DFT results

crystal & symmetry & method & cell volume per atom [A^3/atom] & experiment \\
\hline
MoVS4 & No. 38 & HSE06+D3(BJ) & 16.2 & - \\
SnZr5 & No. 65 & PBEsol & 21.8 & - \\
LaBaF5 & No. 15 & HISS+SOC & 16.6 & - \\
PtTiS3Se & No. 156 & HSE06+D3(BJ) & 18.4 & - \\
AuKP2 & No. 8 & AM05 & 26.3 & - \\
In2AgAsSe2 & No. 119 & TPSS & 29.0 & - \\
monoclinic GaTe & No. 12 & r2SCAN+D3(BJ) & 30.5 & volume 29.94 Å³/atom (diffraction) \\
Li2TeIBr5 & No. 8 & rVV10 & 29.1 & - \\